HSE06+D3 predicts that K4Nb2S11 [Pca21] has a lattice constant a of 12.911 Å, a lattice constant b of 7.303 Å and a lattice constant c of 17.576 Å. In the lab, it shows a = 13.107, b = 7.471, c = 17.966 Å (293 K, diffraction, on the paper's own axes).
r²SCAN0 gives α-BeBr2 a lattice constant a of 5.807 Å, a lattice constant b of 10.826 Å and a lattice constant c of 5.548 Å. When BeBr2 (Ibam) is measured, a = 5.569, b = 10.405, c = 5.543 Å (diffraction, on the paper's own axes).
BEEF-vdW gives tetragonal CsO2 a lattice constant a of 4.540 Å and a lattice constant c of 7.562 Å. When CsO2 (I4/mmm) is measured, a = 4.469, c = 7.324 Å (295 K, synchrotron X-ray powder diffraction).
DFT-HSE06 predicts that orthorhombic KAg11V4O16 [Pbca] has a lattice constant a of 10.443 Å, a lattice constant b of 17.241 Å and a lattice constant c of 10.744 Å.
MS2 predicts that RbCoF3 [Pm-3m] has a lattice constant a of 4.118 Å. In experiments on RbCoF3 (Pm-3m), a = 4.127 Å.
LAK predicts that orthorhombic Al2W3O12 has a lattice constant a of 12.606 Å, a lattice constant b of 9.090 Å and a lattice constant c of 9.171 Å.
rVV10 predicts that cubic CeSn3 [Pm-3m] has a lattice constant a of 4.779 Å. In experiments on it, a = 4.722 Å (ordered Cu3Au type).
rev-vdW-DF2 predicts that cuprostibite (Cu2Sb) has a lattice constant a of 4.009 Å and a lattice constant c of 6.134 Å. Measurements on it find a = 4.001, c = 6.104 Å (C38 (Cu2Sb type)).
optB86b-vdW gives grossite CaAl4O7 a lattice constant a of 12.871 Å, a lattice constant b of 8.915 Å, a lattice constant c of 5.466 Å and a cell angle β of 106.14 degrees. When it is measured, a = 12.894, b = 8.89, c = 5.449 Å (powder, X-ray diffraction, on the paper's own axes).
vdW-DF3-opt2 gives orthorhombic RbPSe6 [Pca21] a lattice constant a of 11.812 Å, a lattice constant b of 6.762 Å and a lattice constant c of 11.193 Å. Experimentally, it has a = 11.776, b = 6.858, c = 11.46 Å (293 K, diffraction, on the paper's own axes).
HSE06+D3 gives pyrite-type SiP2 a lattice constant a of 5.618 Å. As measured, it has a = 5.704 Å (cubic pyrite-type, powder X-ray diffraction).
AM05 gives alpha-Na2B4O7 [P-1] a lattice constant a of 6.601 Å, a lattice constant b of 8.756 Å, a lattice constant c of 10.633 Å, a cell angle α of 93.36 degrees, a cell angle β of 94.21 degrees and a cell angle γ of 90.92 degrees.
B3LYP gives tetragonal CoF2 [P42/mnm] a lattice constant a of 4.744 Å and a lattice constant c of 3.210 Å. Experiment gives it a = 4.7, c = 3.18 Å (rutile).
B3LYP predicts that B2 TmZn has a lattice constant a of 3.551 Å. Measurements on TmZn (Pm-3m) find a = 3.516 Å (CsCl type, 298 K).
DFT-PBE predicts that calcite-type FeBO3 [R-3c] has a lattice constant a of 4.658 Å and a lattice constant c of 14.649 Å. Experimentally, it has a = 4.626, c = 14.493 Å (diffraction).
OFR2 predicts that enargite-type Cu3PS4 has a lattice constant a of 7.195 Å, a lattice constant b of 6.266 Å and a lattice constant c of 6.017 Å. In the lab, it shows a = 7.289, b = 6.334, c = 6.083 Å (single crystal, 296 K, single-crystal XRD, on the paper's own axes).
DFT-HSE06 predicts that Cs2TeI6 [Fm-3m] has a lattice constant a of 12.004 Å. In experiments on it, a = 11.589 Å (10 K, time-of-flight neutron powder diffraction).
OFR2 predicts that chalcopyrite AgGaS2 [I-42d] has a lattice constant a of 5.702 Å and a lattice constant c of 10.417 Å. When it is measured, a = 5.75 Å (chalcopyrite, 300 K).
B3LYP predicts that monoclinic PbCu2O2 [C2/c] has a lattice constant a of 8.427 Å, a lattice constant b of 8.757 Å, a lattice constant c of 6.021 Å and a cell angle β of 131.40 degrees. In the lab, it shows a = 8.223, b = 8.289, c = 6.015 Å (diffraction, on the paper's own axes).
SCAN predicts that L12 Pd3Sn has a lattice constant a of 3.987 Å. Measurements on it find a = 3.978 Å (ordered Cu3Au type).
revPBE+D3 gives CuSO4·5H2O [P-1] a lattice constant a of 5.990 Å, a lattice constant b of 6.022 Å, a lattice constant c of 10.822 Å, a cell angle α of 77.84 degrees, a cell angle β of 82.46 degrees and a cell angle γ of 73.40 degrees. Experimentally, it has a = 5.968, b = 6.096, c = 10.637 Å (single crystal, 100 K, single-crystal X-ray diffraction, on the paper's own axes).
DFT-PBE predicts that C15 TaCo2 [Fd-3m] has a lattice constant a of 6.726 Å. Experiment gives it a = 6.759 Å (MgCu2 type (C15), X-ray diffraction).
revPBE gives orthorhombic Ba4B11O20F [Cmc21] a lattice constant a of 19.260 Å, a lattice constant b of 11.025 Å and a lattice constant c of 8.839 Å. In experiments on it, a = 18.811, b = 10.715, c = 8.603 Å (296 K, diffraction, on the paper's own axes).
RPBE predicts that Hg2SO4 [P2/c] has a lattice constant a of 6.391 Å, a lattice constant b of 5.064 Å, a lattice constant c of 9.550 Å and a cell angle β of 87.02 degrees. In the lab, Hg2SO4 (P2/c) shows a = 6.277, b = 4.429, c = 8.36 Å (single crystal, 295 K, single-crystal X-ray diffraction, on the paper's own axes).
BEEF-vdW gives Ru3Sn7 [Im-3m] a lattice constant a of 9.524 Å. Experiment gives it a = 9.353 Å (293 K, diffraction).
BEEF-vdW predicts that tetragonal Zr2Ga [I4/mcm] has a lattice constant a of 6.730 Å and a lattice constant c of 5.452 Å. As measured, it has a = 6.712, c = 5.443 Å (CuAl2 type).
HSEsol predicts that CrBr3 [R-3] has a lattice constant a of 6.300 Å and a lattice constant c of 19.277 Å. Experiment gives CrBr3 (R-3) a = 6.302, c = 18.332 Å (rhombohedral BiI3 type, 300 K, hexagonal setting, powder diffraction).
rVV10 predicts that B20 CrSi has a lattice constant a of 4.607 Å. Measurements on it find a = 4.629 Å (B20 (FeSi type), X-ray diffraction).
vdW-DF2 predicts that RhPb [P6/mmm] has a lattice constant a of 5.973 Å and a lattice constant c of 4.677 Å. Experiment gives it a = 5.678, c = 4.428 Å (diffraction).
r²SCAN+D3 predicts that hexagonal Ce7Ni3 [P63mc] (remark: it relaxed far from the starting structure) has a lattice constant a of 9.354 Å and a lattice constant c of 5.925 Å.
DFT-r2SCAN predicts that hexagonal Nb4AlC3 [P63/mmc] has a lattice constant a of 3.142 Å and a lattice constant c of 24.278 Å. Measurements on it find a = 3.123, c = 24.109 Å (413 MAX phase).
BEEF-vdW predicts that Rb5Li6B11O22 [C2] has a lattice constant a of 11.871 Å, a lattice constant b of 7.150 Å, a lattice constant c of 14.123 Å and a cell angle β of 107.66 degrees.